Simulation summary

Crystal  Space group  Case  Theory  Remark  Result  expt.
trigonal Nb4Ta4CN3  No. 156  neutral O interstitial (O_i), cell size N_atoms = 48  r2SCAN meta-GGA  -  maximum displacement of a host atom from its unrelaxed position 0.103 Å  -
tetragonal Pt3Mg5  No. 140  -  r2SCAN meta-GGA  -  electronic DOS in a window of about ±0.4 eV centered on the Fermi energy 0.349 states/eV per atom  -
tetragonal ScMg4Se5  No. 139  -  PET-OMat-S (machine-learned potential)  without LO-TO splitting  highest Γ-point phonon frequency 231 1/cm  -
rhombohedral Ga5P2Sb3 (11-20) surface  No. 160  8.3 Å slab  DFT (PBEsol)  -  E_vac − E_VBM 4.8 eV  -
LaAuAl  Imm2  -  DFT (PBEsol)  -  enthalpy of formation -0.8 eV/atom  -
L21 GaCo2Nb  -  -  DFT (PBEsol)  -  magnetic moment per atom 0.5 μ_B/atom  saturation moment per atom 0.4475 μB (10 K, magnetization)
tetragonal Au2CoSc3  No. 123  substitutional Zr impurity at the Sc site (Zr_Sc) (13-fold site), 1 out of 12  PBEsol+DMFT  -  long-time d-shell moment in the paramagnet (maximum over sites) 0.435 μB; highest instantaneous on-site magnetic moment of the d electrons 1.496 μB  -
tetragonal Pt3CoZr2Si4  No. 115  neutral Zr vacancy defect (v_Zr), cell size N_atoms = 40  PBEsol+DMFT  -  long-time d-shell moment in the paramagnet (maximum over sites) 0.132 μB; highest instantaneous on-site magnetic moment of the d electrons 1.393 μB  -